Computed values

When Ba3 In2 P4 (space group Pnnm) is calculated with a fit to the RPA's screening (on r2SCAN's bands), the inverse range of the screening is 1.17 Å⁻¹.
When K1 Li1 O6 V2 (space group I-4) is calculated with DFT (r2SCAN), the volume is 15.6 Å³ per atom.
When Th3NpO8 (space group R-3m) is calculated with DFT (r2SCAN) (remark: the magnetic order is undecided), the largest atomic moment is 2.67 μB, the magnetisation is 0.20 T and the lead of parallel spins over the best other order is 0.0 meV per magnetic atom.
When NaSrFeIrO6 (space group R3) is calculated with r2SCAN+U, the largest atomic moment is 3.89 μB, the magnetisation is 0.00 T and the lead of parallel spins over the best other order is -1 meV per magnetic atom.
We ran r2SCAN+U on Fe1 Mg1 Mo2 O8 (space group P1) and found that its net magnetic moment is 0.00 μB per atom.
We ran DFT (r2SCAN) on Na2LaSiO4F (space group I4/mcm) and found that its volume is 12.0 Å³ per atom.
When Li3 N7 Sr3 W2 (space group R-3m) is calculated with DFT (r2SCAN), the volume is 17.5 Å³ per atom.
When Pb1 Sr1 Te2 (space group R-3m) is calculated with r2SCAN, under hydrostatic pressure, the bulk modulus under hydrostatic pressure is 38 GPa.
When Fe2 Se4 Si1 (space group Pnma) is calculated with DFT (r2SCAN), the largest atomic moment is 3.41 μB, the magnetisation is 0.00 T and the lead of parallel spins over the best other order is -85 meV per magnetic atom. When Fe2 Se4 Si1 (Pnma) is measured, the ordered moment is 4.04 μB (olivine-type orthorhombic, for Fe, 80 K, powder neutron diffraction).
We ran hybrid DFT (HSE06) on CuBeBSe3 (space group C222) (no spin) and found that its volume is 17.1 Å³ per atom.
We ran hybrid DFT (HSE06) on CsAgCl2 (space group Cmcm) and found that its calculated band gap is 3.79 eV. In experiments on it, the band gap is 4.17 eV (powder, UV-vis absorption).
We ran DFT-PBE on Cr1 H1 O5 S1 (space group Cc) and found that its volume is 10.9 Å³ per atom.
When Gd1 N2 Nb1 (space group P63/mmc) is calculated with DFT (r2SCAN), the formation energy is -1.55 eV per atom.
When B2 Fe9 Mn3 P4 (space group P-62m) is calculated with DFT-PBE, the largest atomic moment is 2.24 μB, the magnetisation is 1.50 T, the size of the spin polarisation at Fermi level is 42 % and the lead of parallel spins over the best other order is 89 meV per magnetic atom.
We ran DFT (r2SCAN) on CsRe(PO4)2 (space group P-3) and found that its largest atomic moment is 0.93 μB, its magnetisation is 0.00 T and its lead of parallel spins over the best other order is -1 meV per magnetic atom.
When Cl5 Cs2 Ir1 O1 (space group Cmcm) is calculated with r2SCAN+rVV10, the formation energy is -1.48 eV per atom.
We ran DFT (r2SCAN) on Ba1 H6 Ir1 Na1 (space group F-43m) and found that its calculated band gap is 3.57 eV.
When Br1 Mn1 (space group R-3m) is calculated with r2SCAN+U+rVV10 fit to orders, mean field, the mean-field Néel temperature by the fit to orders is 1938 K.
When Ba1 S5 Si2 (space group R-3c) is calculated with DFT (r2SCAN), the net magnetic moment is 0.00 μB per atom.
When B1 Be2 Cs1 F2 O3 (space group R32) is calculated with DFT (r2SCAN), the calculated band gap is 6.67 eV. Experiment gives it an optical gap of 8.23 eV (UV absorption edge).
When Al1 Ru1 Ti2 (space group Fm-3m) is calculated with DFT (r2SCAN), the volume is 15.1 Å³ per atom.
We ran DFT (r2SCAN) on Li1 Sc1 Te2 (space group P-3m1) and found that its volume is 26.0 Å³ per atom.
We ran r2SCAN+rVV10 on ordered ThSe1.5S0.5 (space group P21) and found that its shear modulus is 26 GPa and its Young's modulus is 67 GPa.
When Mn3 Mo1 N4 (space group P-43m) is calculated with DFT (r2SCAN), the volume is 12.2 Å³ per atom.
We ran DFT (r2SCAN) on Ca3SbN (space group Pm-3m) and found that its electronic permittivity by r2SCAN is 8.63.
We ran r2SCAN+rVV10 on Cu3 Nd3 Sb4 (space group I-43d) and found that its shear modulus is 56 GPa and its Young's modulus is 137 GPa.
We ran r2SCAN+rVV10 on Ga1 Rh3 Se5 (space group Pmn21) and found that its density is 7.72 g/cm³, its energy above competing phases is 13 meV/atom and its cohesive energy is 4.34 eV/atom.
When Cu3 Li1 S4 Zr1 (space group P-43m) is calculated with DFT-PBE, the density is 3.87 g/cm³, the energy above competing phases is 24 meV/atom and the cohesive energy is 4.23 eV/atom.
When Al1 Bi1 O3 (space group Cm) is calculated with the Wannier-Mott model (on r2SCAN's masses and permittivity) (remark: by the Wannier-Mott model), the calculated binding energy of the exciton that the optical gap counts is 0.12 eV.
We ran DFT (r2SCAN) on ZnRhF7 (space group Imma) and found that its energy to give off F2 is 1.47 eV per molecule and its mass that the first step gives off as F2 is 6.3 %.
When ilmenite FeTiO3 (space group R-3) is calculated with DFT (r2SCAN), the net magnetic moment is 0.80 μB per atom.
We ran DFT (r2SCAN) on Ag1 Gd1 Li8 (space group C2/m) and found that its largest atomic moment is 7.46 μB, its magnetisation is 0.00 T, its size of the spin polarisation at Fermi level is 0.0 % and its lead of parallel spins over the best other order is -21 meV per magnetic atom.